| crystal | space group | case | functional | remark | result | measured |
|---|---|---|---|---|---|---|
| dipotassium hexachlorotungstate | Fm-3m | +1% (001) biaxial strain | r²SCAN | - | DOS near EF (about ±0.2 eV) 1.164 states/eV per atom; energy relative to the unstrained structure 0.276 meV atom⁻¹; mean biaxial stress (tension positive) 0.218 GPa | - |
| Ru3Cu2 | P-3m1 | - | LDA (VWN) | - | DOS near EF (about ±0.2 eV) 1.587 states/eV per atom; largest atomic spin magnetic moment 0.000 Bohr magnetons | - |
| PbSn₄S₂Te₃ | I4mm | - | r²SCAN | - | lattice parameter a 4.396 Å; c 31.62 Å; density 6.136 g/cm³; average distance from each atom to its closest neighbor 2.876 Å | - |
| LiSi₂ | P-3m1 | - | WC | without LO-TO splitting | highest phonon wavenumber at q = 0 (without LO–TO splitting) 483 cm^-1 | - |
| copper(I) gallium oxide | P6₃/mmc | in the unit cell of CuAlO₂ | PW91 | - | calculated bandgap 1.21 eV | unstrained CuGaO2 (phase not stated): optical gap 3.6 eV (direct absorption edge, at F and L points) |
| Ba₃Ti₂PbO₉ | Amm2 | pressurized to 4 GPa | GGA-PBE | - | maximum first-shell bond length around lead 2.173 Å; volume change -3.296 % | - |
| KLaSn₂O₆ | P4/mmm | +3% [001] uniaxial strain | HSE06@PBE | - | calculated bandgap 2.94 eV | - |
| rock salt tin monoarsenide | Fm-3m | - | GGA-PBEsol | - | volume per atom 23.3 Å^3/atom | - |
| Zn₂SnGeN₄ | Pc | - | GGA-PBE | - | lattice parameter a 5.399 Å; cell parameter along the b axis 6.670 Å; c 5.699 Å; density 6.118 g/cm³; average distance from each atom to its closest neighbor 1.969 Å; interaxial angle β in the conventional cell 90.06 degrees | - |
| disilver sulfide | Fm-3m | - | r²SCAN | - | E_form -0.07 eV per atom | Ag2S (α): formation enthalpy -0.11 eV/atom (298 K) |
| rock salt thallium monoiodide | - | - | HSE | - | calculated bandgap 2.65 eV | TlI (Cmcm): band gap 2.79 eV |
| LiCuCo₂O₄ | C2/m | - | RPBE | doubtful | reciprocal of the direction-averaged inverse hole effective mass 4.103 m_e | - |
| TaNb₂N₃ | P-6m2 | - | GGA-PBE | - | Hill-averaged shear modulus GH 222.1 GPa; VRH Young's modulus 541.6 GPa; C11 587.6 GPa; C12 203.7 GPa; C13 135.5 GPa; C33 776.0 GPa | - |
| lutetium sesquioxide | P-3m1 | - | PBEsol+D3 | - | volume per atom 12.4 Å^3/atom | Lu2O3 (I213): volume 14.02 Å³/atom (diffraction) |
| Hf₂Zr₃O₁₀ | C2/m | +4.5% [001]/[010] shear strain | r²SCAN | - | calculated minimum direct band gap 4.128 eV | - |
| Hf₂ZrWSi₄ | Pmm2 | - | GGA-PBEsol | - | volume per atom 16.7 Å^3/atom | - |
| TiPdGe2 | Pmn21 | - | GGA-PBEsol | - | E_form -0.45 eV per atom | - |
| PtNi₅ | Pmmm | -1% [001] uniaxial strain | GGA-PBEsol | - | DOS near EF (about ±0.2 eV) 1.672 states/eV per atom; DOS spin polarization near EF -75.85 %; largest atomic spin magnetic moment 0.685 Bohr magnetons | - |
| diindium trisulfide | R-3m | - | PBE+D3(BJ) | - | lattice parameter a 3.810 Å; c 26.36 Å; density 4.898 g/cm³; average distance from each atom to its closest neighbor 2.583 Å; minimum distance from In to its nearest neighbors 2.522 Å; maximum first-shell bond length around indium 2.827 Å | In2S3 (β, I41/amd): density 4.63 g/cm³ (300 K) |
| CdHgSe2 | P3m1 | -1.5% biaxial strain in the (11-20) plane | GGA-PBEsol | - | lattice strain Δd/d0 of the (11-20) planes 1.803 % | - |
| NaI | Fm-3m | -3% uniaxial strain along [111] | PBE+D3 | without LO-TO splitting | highest phonon wavenumber at q = 0 (without LO–TO splitting) 130 cm^-1 | NaI (Fm-3m): highest zone-centre phonon 115 cm⁻¹ (film, far-infrared transmission) |
| KBiTi2O6 | P4/mmm | - | GGA-PBE | - | E_form -2.40 eV per atom | - |
| La4Fe3Sn8 | Pmm2 | - | GGA-PBE | - | largest atomic spin magnetic moment 1.870 Bohr magnetons | - |
| carborundum | P6₃mc | P63mc starting geometry (form 1) | r²SCAN | - | calculated bandgap 2.34 eV | SiC (6H, P63mc): band gap 2.86 eV (298 K, indirect) |